Formula & Symmetry & System & Theory & Remark & Result & lab value \\
\hline
rutile nickel(II) fluoride & P4_2/mnm & neutral interstitial O atom (O_i), 24-atom cell & SCAN & - & total spin magnetic moment of the cell 0.000 μB; maximum site-projected spin moment 1.750 μB & - \\
Hf2ZrTiO8 & Pm & neutral interstitial Li atom (Li_i), 24-atom cell & PBE & - & max. displacement of host atoms 0.219 Å & - \\
Pd2SbHg & Fm-3m & neutral missing Sb atom (V_Sb), 32-atom cell & revPBE & - & N(E) within ~0.4 eV of EF 0.385 states/eV per atom & - \\
La2ScAlO6 & R-3 & Ti substitutional on Sc (Ti_Sc), 1 in 4 & PBEsol & - & total spin magnetic moment of the cell 1 μB; maximum site-projected spin moment 0.690 μB & - \\
Re2MoO9 & Cmmm & neutral missing Re atom (V_Re), 24-atom cell & PBEsol & - & average outward movement of the atoms coordinating the defect site -0.143 Å; max. displacement of host atoms 0.686 Å & - \\
CaMg3H8 & Immm & - & r2SCAN & - & S-wave velocity of the polycrystalline material 4.222 km s⁻¹; θD from the mean sound velocity 623.1 K & - \\
WMoS2Se2 & P3m1 & - & vdW-DF-cx & - & computed widest DOS gap near the Fermi level EF 0.741 eV; computed HOMO-LUMO energy gap ΔEHL 0.741 eV & WMoS2Se2 (alloy, P63/mmc): optical gap 1.74 eV (nanostructure, UV-Vis absorbance) \\
Ga2AlSbAs2 & P3m1 & - & PBEsol & - & a-axis lattice constant 4.114 Å; cell parameter along the c axis 10.10 Å; mass per unit volume 4.913 g/cc; average nearest-neighbour interatomic distance 2.482 Å; minimum atomic pair distance r_min 2.442 Å & - \\
BaSb2 & C2/m & (010)-oriented surface, 12.9 Å film & PBE & - & average nearest-neighbour interatomic distance 3.128 Å; slab thickness between the outermost nuclei 10.48 Å; minimum atomic pair distance r_min 2.847 Å & - \\
TiWO4 & P-42_1m & - & LDA & - & cell volume per atom 10.6 Å3/atom & - \\
NaSnP & P6_3mc & (11-20)-oriented surface, 7.7 Å film & r2SCAN & doubtful: it includes the strain energy of another functional's geometry & E_surf 0.65 J m⁻² & - \\
NbVO5 & Cm & (010)-oriented surface, 7.4 Å film & PBE & - & conduction band minimum below the vacuum level 5.13 eV & - \\
ruthenium metal (Ru) & Fm-3m & substitutional Co dopant (Co_Ru), 1 in 27 & PBE & doubtful: it includes the strain energy of another functional's geometry & ΔE_sub 0.30 eV & - \\
RhPtO4 & Cmmm & (010)-oriented surface, 9.6 Å film & PBE & - & work function φ 6.48 eV & - \\
Sb2Se2Te & - & two-dimensional structure & MS2 & - & conduction band minimum below the vacuum level 4.78 eV & - \\
Lu2HgS4 & Fd-3m & - & PBE+D3(BJ) & - & heat of formation -1.68 eV per atom & - \\
β-tin-type indium(III) antimonide & I-4m2 & (100)-oriented surface, 11.6 Å film & PET-MAD-S 1.6 (machine-learned potential) & - & E_surf 0.34 J m⁻² & - \\
Ga3P2As & P3m1 & (11-20)-oriented surface, 3.9 Å film & PBE & doubtful: it includes the strain energy of another functional's geometry & E_surf 0.51 J m⁻² & - \\
Ga5AlN6 & P3m1 & O substituting for N (site 6 of 6), 16.7% O & WC & - & computed widest DOS gap near the Fermi level EF 0.678 eV; computed HOMO-LUMO energy gap ΔEHL 0.000 eV & - \\
BiSbIBr5 & - & two-dimensional structure & LDA & - & computed band gap 2.40 eV & - \\
NbRu2Al & P4/mmm & (110)-oriented surface, 6.6 Å film & LDA & doubtful: it includes the strain energy of another functional's geometry & E_surf 2.70 J m⁻² & - \\
ZrTi4N5 & R-3m & neutral interstitial B atom (B_i), 40-atom cell, from the pure elements & PBEsol & - & energy of formation 4.70 eV & - \\
Sb4SeTe5 & P2/m & two-dimensional structure, 1 layer & r2SCAN+D3(BJ) & - & heat of formation -0.10 eV per atom & - \\
VNiSi & F-43m & (110) surface, 9.6 Å film & PET-OMat-S (machine-learned potential) & - & E_surf 2.03 J m⁻² & - \\
Ta3CN2 & Cm & - & LDA & - & N(E) within ~0.4 eV of EF 0.224 states/eV per atom & - \\
3R-MoSSe & - & two-dimensional structure, 4 layers & HSE06 & doubtful: the step to a band edge, which was taken from another method's bands, may not hold here & conduction band minimum below the vacuum level 5.95 eV & - \\
MgCd3HgTe5 & Imm2 & (100)-oriented surface, 4.7 Å film & PBE & - & E_vac − E_VBM 5.37 eV & - \\
Si4CGe3 & Pm & neutral missing C atom (V_C) (site 1 of 2), 32-atom cell, from the pure elements & PET-OMat-S (machine-learned potential) & - & energy of formation 0.23 eV & - \\
Cd2SeS & P-4m2 & - & PBEsol & - & cell volume per atom 26.5 Å3/atom & - \\
khatyrkite (Al2Cu) & - & (100)-oriented surface, 8.9 Å film & AM05 & - & N(E) within ~0.2 eV of EF 0.398 states/eV per atom & - \\
Ti2SiGe & C2/m & (010)-oriented surface, 9.1 Å film & r2SCAN & - & work function φ 4.14 eV & - \\
InAl2Sb3 & Imm2 & (010)-oriented surface, 6.7 Å film & PBE+D3(BJ) & - & conduction band minimum below the vacuum level 4.69 eV & - \\